Computed values

NiLa2Ba2Te2O12 (#148) by DFT-HSE06 → calculated largest energy gap near the Fermi level 4.571 eV, calculated energy gap between occupied and unoccupied states 4.571 eV, largest on-site spin moment 1.758 μB
ordered Mg0.75Cd0.25Te (#115), Bi-on-Te substitution (next to 2 Cd and 2 Mg), 1/16 substitution by DFT-HSE06 (remark: doubtful) → calculated largest energy gap near the Fermi level 1.393 eV, total spin magnetic moment of the cell 1 μB, largest on-site spin moment 0.340 μB; vs experimental value: Mg0.75Cd0.25Te (alloy, F-43m): band gap 2.8 eV (film)
InCuAg3(100) slab (#62), 7.0 Å thin film by r2SCAN+D3(BJ)-ATM (remark: doubtful: it includes the strain energy of another functional's geometry) → surface energy per unit area 1.28 J/m²
IrGe(100) slab (#62), 5.6 Å thin film by SOGGA → work function φ 4.95 eV
CaMn6As4 (P-6m2) by BEEF-vdW (remark: not the ground state) → DOS within ~0.4 eV of EF 0.714 states/eV per atom, spin polarization ratio near the Fermi energy -1.87 %, largest on-site spin moment 3.058 μB
TaRu2Fe (Fm-3m), (110) surface, 4.3 Å film by DFT-PBEsol → mean nearest-neighbor separation 2.512 angstrom, separation of the film's two opposite outermost atomic planes 2.165 angstrom, separation of the closest pair of atoms 2.495 angstrom
BaHAt (P4/nmm), neutral H vacancy, 24-atom cell by MS1 → total spin magnetic moment of the cell 0.998 μB, largest on-site spin moment 0.028 μB
CrLaAs2 (#166) by MACE-MPA-0 (machine-learned potential) → elastic modulus C44 57.67 GPa, Voigt-Reuss-Hill Poisson ratio ν_VRH 0.254, isotropic aggregate VP 4.368 km s⁻¹, shear sound speed (polycrystalline) 2.508 km s⁻¹, Debye temperature from elastic constants 297.2 K
majindeite (Mo3Mg2O8), Fe-on-Mg substitution (4-fold site), 1/4 substitution by PBEsol+DMFT → maximum long-time d-shell magnetic moment in the paramagnetic phase 3.747 μB, instantaneous d-shell moment (maximum over sites) 3.791 μB
TcP3(010) slab (#62), 4.6 Å thin film by HISS → E_vac − E_CBM 3.75 eV
half-Heusler MnNiSb (#216), neutral vacancy on the Sb sublattice, 24-atom simulation cell by BLYP → DOS within ~0.4 eV of EF 0.415 states/eV per atom, spin polarization ratio near the Fermi energy 30.32 %, total spin magnetic moment of the cell 32.05 μB, largest on-site spin moment 3.700 μB
1T-platinum(IV) selenide (#164), neutral O interstitial, Se-rich limit, 27-atom supercell by SevenNet-l3i5 (machine-learned potential) (remark: doubtful: it includes the strain energy of another functional's geometry) → energy of formation 0.33 eV
Ga2CuTi6 (#189) by DFT-PBEsol → mean atomic volume 15.7 Å³ per atom
Ga5Sb3Se3 (#25) by DFT-HSE06 → calculated band gap 0.86 eV
Bi2In2Sb2Te9 (C2/m), sheet, 1 layer by rVV10 → calculated band gap 0.40 eV
TlRbClBr (#123), neutral Rb self-interstitial, 32-atom simulation cell by vdW-DF → total spin magnetic moment of the cell 0.998 μB, largest on-site spin moment 0.228 μB
SrCaZnS3 (Cmcm) by DFT-PBEsol → mean atomic volume 22.5 Å³ per atom
Y2AgCu4Ga3 (P-4m2), neutral Ga-on-Y antisite, 30-atom cell, from the pure elements by DFT-PBEsol → energy of formation 3.01 eV
Ga3Sr2 (#63), neutral vacancy on the Sr sublattice (7-fold site), 50-atom simulation cell by DFT-r2SCAN → average outward movement of the atoms coordinating the defect site 0.068 angstrom, largest displacement magnitude among host-lattice atoms 0.196 angstrom
CsH2I (#59) by DFT-r2SCAN → mean atomic volume 31.6 Å³ per atom
Cd2BeO3(110) slab (#36), 15.0 Å thin film by DFT-HSE06 → calculated direct gap Eg,dir 1.870 eV
Nb2TiSe6 (C2/m), sheet, 1 layer by HSE06+D3(BJ) → work function φ 5.11 eV
AuLaAsH(11-20) slab (#156), 10.8 Å thin film by DFT-PBEsol → IP 4.09 eV
YSc2InN4 (C2/m), neutral N vacancy (next to 1 In, 3 Sc and 2 Y), 32-atom cell by DFT-r2SCAN → average outward movement of the atoms coordinating the defect site 0.071 angstrom, largest displacement magnitude among host-lattice atoms 0.165 angstrom